Simulation summary

Crystal & Symmetry & System & lab value & Method & Remark & net magnetic moment μ [μ_B/atom] \\
\hline
Mn2SeTe & P2/m & -3% uniaxial strain along [001] & - & DFT-PBE & - & 0.00 \\
Ca2TiMnO6 & P4/mmm & - & - & DFT-PBE & not the ground state & 0.30 \\
tetragonal SrRuO3 & I4/mcm & -2% (001) biaxial strain & unstrained SrRuO3 (orthorhombic distorted perovskite (GdFeO3 type), Pnma): saturation moment per atom 0.28 μB (high-field magnetization) & DFT-r2SCAN & - & 0.40 \\
Fe3Ge & Pm-3m & -1.5% axial strain along [110] at fixed cross-section & unstrained Fe3Ge (cubic L1_2 (ε1), Pm-3m): saturation moment per atom 1.65 μB (0 K) & DFT-PBE & - & 1.56 \\
PbCaFeTaO6 & F-43m & - & - & LDA+U & - & 0.50 \\
CuCdZn2O4 & Pm & - & - & DFT-PBE & - & 0.13 \\
Co2Pd & P-3m1 & +1.5% axial strain along [0001] at fixed cross-section & - & DFT-PBEsol & - & 1.27 \\
MnCoPd3Pt3 & Pmm2 & +6.75% shear, axes [010] and [100] & - & DFT-PBE & - & 0.94 \\
CoPdCu & P-3m1 & - & - & DFT-PBEsol & - & 0.63 \\
MnAg & Pm-3m & - & - & DFT-r2SCAN & not the ground state & 2.16 \\
La3Co4Ga4 & Immm & - & - & DFT-PBE & - & 0.35 \\
NbRu2Mn & Fm-3m & - & - & PW91 & - & 1.02 \\
MnIn4 & Im-3m & - & - & DFT-PBEsol & - & 0.00 \\
FeCdIn8 & C222 & +5.4% shear, axes [010] and [100] & - & WC & - & 0.19 \\
Cs2TlMnF6 & Fm-3m & - & - & DFT-PBE & - & 0.40 \\
Na6Ni2O5 & P42/mnm & - & - & PBE+U & - & 0.00 \\
ScBiMn2O6 & R3 & [0001] axis strained uniaxially by +3.6% & - & PBE0 & - & 0.80 \\
MnGa2Se4 & I-42m & - & - & DFT (LDA) & - & 0.00 \\
ScVMnOs & F-43m & - & - & DFT-PBE & doubtful & 0.18 \\
murdochite-type Ni6MnO8 & Fm-3m & - & - & HSEsol & not the ground state & 1.00 \\
Cr2PBr2I & Pmm2 & ferromagnetically ordered & - & rev-vdW-DF2 & - & 1.00 \\
MgAg2NiF7 & Imma & - & - & PBE+U & - & 0.00 \\
L21 MnNi2Ge & - & - & - & DFT-PBEsol & - & 0.96 \\
CsCoF3 & C2 & - & - & DFT-r2SCAN & - & 0.60 \\